Calculated properties

Calculations on BIrNi₂Zn [P4/mmm] with HSEsol yield a lowest optical phonon at the zone centre (negative if imaginary) of 97.98 cm⁻¹. Calculations on Sc2AlN3 [P-3m1] (+2.4% biaxial strain in the (0001) plane) with DFT-PBEsol (remark: without LO-TO splitting) yield a highest zone-center phonon frequency of 671 cm-1. With DFT-PBEsol, we obtain for MgHgO2 [R-3m] (remark: without LO-TO splitting) a highest zone-center phonon frequency of 665 cm-1. Calculations on Ge₃S₄Te₂ [P3m1] (same cell size and shape as Sn₃S₄Te₂) with sX-LDA yield a computed band gap of 0.00 eV. With DFT (LDA), we obtain for Cu₂LiSi [Fm3̄m] a volume of 11.0 Å³/atom. Measurements on it find a volume of 12.04 Å³/atom (diffraction). Calculations on Cr₃V [Immm] with DFT (r2SCAN) yield a density of 7.336 g/cm³, a mean distance to the nearest neighbour of 2.476 Å and a mean distance from Cr to its 8 nearest neighbours of 2.478 Å. Calculations on GaAl2BN4 [P3m1] with DFT (r2SCAN) (remark: without LO-TO splitting) yield a highest zone-center phonon frequency of 1113 cm-1. Calculations on O₆RuSrTe [P312] (under uniaxial strain of -2.4% in the [0001] direction, other dimensions fixed) with hybrid DFT (HSE06) yield a lowest optical phonon at the zone centre (negative if imaginary) of 130.5 cm⁻¹. With DFT-PBEsol, we obtain for CGa₃GeN₃ [Pm] (at p = 4.5 GPa) a volume of 11.3 Å³/atom. With PBEsol+D3(BJ), we obtain for In₄N₃P [Cm] (remark: doubtful: it includes the strain energy of another functional's geometry) a formation energy of -0.08 eV/atom. Calculations on Ag₂In₂S₃Se [C2] with PET-MAD-S 1.6 (machine-learned potential) yield a bulk modulus of 50 GPa. With PET-OMat-S (machine-learned potential), we obtain for Ir₂Sc₃Sn₃ [P6̄2m] a volume of 20.3 Å³/atom. Calculations on N₅Nb₂TaTi₂ [P3m1] with SevenNet-l3i5 (machine-learned potential) yield a formation energy of -1.28 eV/atom. With GW (G0W0 from r²SCAN), we obtain for Al₃As₄Ga [P4̄3m] a computed smallest direct gap of 2.041 eV. Experimentally, Ga0.25Al0.75As (alloy, F-43m) has a smallest direct gap of 2.42 eV (300 K, Schottky barrier photoresponse). Calculations on Mn2Fe4Al5Sn [Imm2] with DFT (r2SCAN) yield a density of 5.087 g/cm³, a mean distance to the nearest neighbour of 2.526 Å, a lattice constant a of 5.033 Å, a lattice constant b of 8.603 Å, a lattice constant c of 8.848 Å and a mean distance from Sn to its 6 nearest neighbours of 2.640 Å. With DFT (r2SCAN), we obtain for BIn₂NP₂ [Cm] (under uniaxial strain of -2.25% in the [001] direction, other dimensions fixed) an energy relative to the unstrained cell of 4.854 meV/atom and a uniaxial stress, positive in tension of -4.113 GPa. Calculations on AuGaS₂ [R3̄m] with SG4 yield a formation energy of -0.36 eV/atom. Calculations on Ba₂Br₂HgO₂ [C2/m] with optB88-vdW (remark: doubtful: it includes the strain energy of another functional's geometry) yield a formation energy of -2.26 eV/atom. With optB88-vdW, we obtain for TiP (titanium phosphide) [Fm3̄m] (same cell size and shape as AlP) a density of states within about 0.2 eV of the Fermi level of 0.757 states/eV per atom and a mean Fermi velocity of 4.569 10⁵ m/s. Calculations on L12 MnNi₃ (-2% [001] uniaxial strain) with HISS yield a computed band gap of 0.00 eV. In experiments on unstrained MnNi3 (ordered fcc, Pm-3m), the band gap is 0 eV (metallic, no gap). With hybrid DFT (HSE06), we obtain for GaTaO₄ (gallium tantalate) [Cmmm] (+3% [010] uniaxial strain) a volume of 11.2 Å³/atom. With DFT (r2SCAN), we obtain for OsSc₂Zn₃ [P4/mmm] (same cell size and shape as Mg₃Sc₂Os) a lowest optical phonon at the zone centre (negative if imaginary) of 21.10 cm⁻¹. With PBEsol+SOC, we obtain for Mn₃N [P6̄m2] a density of states within about 0.2 eV of the Fermi level of 0.671 states/eV per atom. Calculations on B₂Co₂Nb [I4/mmm] with hybrid DFT (HSE06) (remark: doubtful: it includes the strain energy of another functional's geometry) yield a formation energy of -0.34 eV/atom.